Simulation summary

CaCuH3 (Pm-3m)
functional: r2SCAN
formation energy: -0.4 eV/atom

CaIn5Sn2 (P4/mmm)
functional: linear response in PBEsol
electron-phonon coupling λ: 1.10

ITe4ThY (Amm2)
functional: r²SCAN+rVV10
formation energy: -1.3 eV/atom

Ag3Sn (P6_3/mmc)
functional: r2SCAN
formation energy: 0.0 eV/atom
experiment: Ag3Sn (Pmmn): formation enthalpy -18.76 kJ/mol (298.15 K, solid-state EMF at 327-427 K)